GaAl₂As₃ (I4̄m2), at 3 GPa / PBEsol (remark: without LO-TO splitting) / ω_max(Γ) 398 cm^-1
Ag₂CdSiS₃Te (Cm) / PBEsol (remark: without LO-TO splitting) / ω_max(Γ) 491 cm^-1
InAl2B2N5 (Imm2), -1.5% uniaxial strain along [001] / HSE06 (remark: without LO-TO splitting) / ω_max(Γ) 975 cm^-1
Ba₃Ti₂S₆ (I4/mmm), +1% (001) biaxial strain / r2SCAN (remark: doubtful; without LO-TO splitting) / ω_max(Γ) 383 cm^-1
Sr₂HgO₂Cl₂ (C2/m), +1% (001) biaxial strain / PBEsol (remark: without LO-TO splitting) / ω_max(Γ) 597 cm^-1
CdSb-type zinc monoarsenide, at 8 GPa / r2SCAN (remark: without LO-TO splitting) / ω_max(Γ) 279 cm^-1
Y₂ZnAlC (P4/mmm) / PET-OMat-S (machine-learned potential) (remark: without LO-TO splitting) / ω_max(Γ) 822 cm^-1
MgNiCuSn (F4̄3m) / BEEF-vdW (remark: without LO-TO splitting) / ω_max(Γ) 245 cm^-1
Ti₃CuRh₂ (P4/mmm) / PET-OMat-S (machine-learned potential) (remark: without LO-TO splitting) / ω_max(Γ) 235 cm^-1
ordered Ga₀.₇₅Al₀.₂₅N (R3m) / r2SCAN (remark: without LO-TO splitting) / ω_max(Γ) 785 cm^-1
Cd₄LaY (F4̄3m) / HSEsol (remark: without LO-TO splitting) / ω_max(Γ) 179 cm^-1
PbCdSn₂Se₄ (Pmmm), shear strain of +2.25% between the [100] and [010] directions / N12 (remark: without LO-TO splitting) / ω_max(Γ) 140 cm^-1
L12 FePd₃ (Pm3̄m) / r2SCAN (remark: without LO-TO splitting) / ω_max(Γ) 218 cm^-1
HfSn2Se6 (R-3), at 2 GPa / HSE06+D3(BJ) (remark: without LO-TO splitting) / ω_max(Γ) 256 cm^-1
silver tetrathiotungstate (I4̄2m), +1% axial strain in the [100] direction / rVV10 (remark: without LO-TO splitting) / ω_max(Γ) 427 cm^-1
MnAlPb (I4mm) / HSE06 (remark: doubtful: it relaxed to a cell whose proportions differ from the given one's by over 8%; without LO-TO splitting) / ω_max(Γ) 204 cm^-1
tantalum tetratelluride (P4/mcc), shear strain of +2.25% between the [110] and [001] directions / PBEsol (remark: without LO-TO splitting) / ω_max(Γ) 182 cm^-1
InGeTe₂ (R3̄m), -0.5% axial strain in the [11̄00] direction / LDA (remark: without LO-TO splitting) / ω_max(Γ) 150 cm^-1
CaZn₄S₅ (I4̄m2) / PET-OMAD-S (machine-learned potential) (remark: without LO-TO splitting) / ω_max(Γ) 375 cm^-1
TiNbRu2 (Cmcm) / PET-OMat-S (machine-learned potential) (remark: without LO-TO splitting) / ω_max(Γ) 249 cm^-1
BeCd₄Se₅ (I4̄) / PET-OMat-S+D3(BJ) (machine-learned potential) (remark: without LO-TO splitting) / ω_max(Γ) 458 cm^-1
Ga₅N₄Sb (R3m) / PET-MAD-S 1.6 (machine-learned potential) (remark: without LO-TO splitting) / ω_max(Γ) 696 cm^-1
BaMgAl (I4/mmm), +1% axial strain in the [110] direction / PBEsol (remark: without LO-TO splitting) / ω_max(Γ) 292 cm^-1
LuMgNO (P4/mmm) / HSE06 (remark: without LO-TO splitting) / ω_max(Γ) 540 cm^-1
CdGaAlSe₃Te (P1) / r2SCAN (remark: without LO-TO splitting) / ω_max(Γ) 356 cm^-1
ordered Ge₀.₂₅Si₀.₇₅ (I4̄2d), +1.5% axial strain in the [100] direction / r2SCAN (remark: without LO-TO splitting) / ω_max(Γ) 496 cm^-1; vs experiment: Ge0.25Si0.75 (diamond-type random alloy, Fd-3m): highest zone-centre phonon 502 cm⁻¹ (film, 300 K, Raman scattering)
Tl₂AsF₅ (I4mm) / PBEsol (remark: without LO-TO splitting) / ω_max(Γ) 599 cm^-1
Ca2PdNiZn (Imm2), at 10 GPa / r2SCAN (remark: without LO-TO splitting) / ω_max(Γ) 261 cm^-1
Sr3PbTe4 (P4/mmm) / PBEsol (remark: without LO-TO splitting) / ω_max(Γ) 131 cm^-1
CuAl2-type Ta₂Ni / r2SCAN (remark: without LO-TO splitting) / ω_max(Γ) 343 cm^-1
CsBiS₂ (R3̄m) / PBEsol (remark: without LO-TO splitting) / ω_max(Γ) 248 cm^-1
Ir₂PdZn₃ (Cmmm) / PBEsol (remark: without LO-TO splitting) / ω_max(Γ) 238 cm^-1